Simulation summary

Crystal, Space group, Case, Theory, Remark, Result, measured
PbF2, Fm-3m, -, MS2, -, average volume per atom 17 Å3/atom, volume = 18.02 Å³/atom (diffraction)
SnO, Pmn21, +1% [001] uniaxial strain, PBE0@PBE, -, calculated E_gap 2.7 eV, "unstrained SnO (P4/nmm): band gap = 0.7 eV (indirect, optical absorption)"
ScPO4, I-4, +1.6% biaxial strain parallel to (001), DFT-PBEsol, doubtful, mh* (harmonic average over directions) 1.978 m₀, -
Sn5Ba, P6/mmm, -, DFT-PBEsol, without LO-TO splitting, highest Γ-point phonon frequency 130 cm^-1, -
PtZrSe4, P-3m1, -, PBE+D3(BJ), without LO-TO splitting, highest Γ-point phonon frequency 259 cm^-1, -
BaB2S4, Cc, +1.2% biaxial strain in the (100) plane, DFT-PBEsol, -, electron band mass 1.12 m₀, -
MnIn3V2O9, Ama2, -, PBE+U, -, magnetization M 0.0 μB per atom, -
ZnCu2Ni, P4/mmm, "+3% [001] uniaxial strain, lateral dimensions fixed", DFT-PBE, -, N(E) within ~0.2 eV of EF 0.313 states/eV per atom; E_strain 6.380 meV/atom; applied uniaxial stress (σ > 0 for tension) 5.468 GPa, -
ZnY6SiN8, Pm, -, MACE-MPA-0+D3(BJ) (machine-learned potential), -, average volume per atom 16 Å3/atom, -
Ta3HfN4, P-6m2, -, MACE-MPA-0 (machine-learned potential), -, average volume per atom 11 Å3/atom, -
ScInO3, R-3, -, SevenNet-0 (machine-learned potential), -, average volume per atom 13 Å3/atom, -
Al3Ti, Cmmm, -, DFT-r2SCAN, -, cell length a 5.466 angstrom; lattice parameter b 8.263 angstrom; unit-cell edge length c 2.824 angstrom; density ρ 3.354 g/cm3; average nearest-neighbour interatomic distance 2.733 angstrom, Al3Ti (I4/mmm): density = 3.4 g/cm³